Calculated properties

## CsRbAgSb [No. 40]
PET-OMAD-S (machine-learned potential) results
V/N: 38 A^3/atom

## MgTe [No. 160]
DFT (LDA) results
V/N: 32 A^3/atom
expt.: MgTe (P63mc): volume = 32.42 Å³/atom (diffraction)